Calculated properties

SrAl4 in I4/mmm by DFT (PBEsol) -> cell volume per atom 21.8 Å3/atom
Ru2Ir2Co in R3m, +4.5% uniaxial strain along [0001] by PET-OMat-S (machine-learned potential) -> cell volume per atom 14.0 Å3/atom
rock-salt AlP in Fm-3m by DFT (r2SCAN) -> cell volume per atom 16.1 Å3/atom
Cs3BrI2 in C2/m, +1% biaxial strain in the (010) plane by SevenNet-l3i5+D3(BJ) (machine-learned potential) -> cell volume per atom 45.5 Å3/atom
cubic BSb by PET-OMAD-S (machine-learned potential) -> cell volume per atom 17.8 Å3/atom
β-NiAl by DFT (r2SCAN) -> cell volume per atom 11.7 Å3/atom [experiment: volume 11.96 Å³/atom (diffraction)]
clinopyroxene MgGeO3 in C2/c by PET-MAD-S 1.6+D3(BJ) (machine-learned potential) -> cell volume per atom 10.7 Å3/atom [experiment: volume 10.88 Å³/atom (293 K, diffraction)]
Sn2CO2 in I-4m2 by revPBE+D3(BJ) -> cell volume per atom 14.6 Å3/atom
HfTi6C7 in R-3m by PET-OMat-S (machine-learned potential) -> cell volume per atom 10.6 Å3/atom
ordered Ga0.5In0.5N in R-3m by DFT (PBEsol) -> cell volume per atom 11.0 Å3/atom
rocksalt EuO, -0.5% uniaxial strain along [111] by DFT (PBE) -> cell volume per atom 16.1 Å3/atom [experiment: unstrained EuO (Fm-3m): volume 17.01 Å³/atom (diffraction)]
Ir4Ga3Si in Im-3m by LAK -> cell volume per atom 14.0 Å3/atom
KInSe2 in I-42d by MACE-MPA-0 (machine-learned potential) -> cell volume per atom 34.3 Å3/atom [experiment: KInSe2 (C2/c): volume 31.17 Å³/atom (diffraction)]
CsPt2Se3 in R-3m by DFT (PBEsol) -> cell volume per atom 28.0 Å3/atom
CsNdTe2 in R-3m by DFT (PBEsol) (remark: not the ground state) -> cell volume per atom 40.1 Å3/atom [experiment: volume 40.78 Å³/atom (diffraction)]
LaRuFe2O6 in R3 by DFT (PBE) (remark: doubtful) -> cell volume per atom 11.8 Å3/atom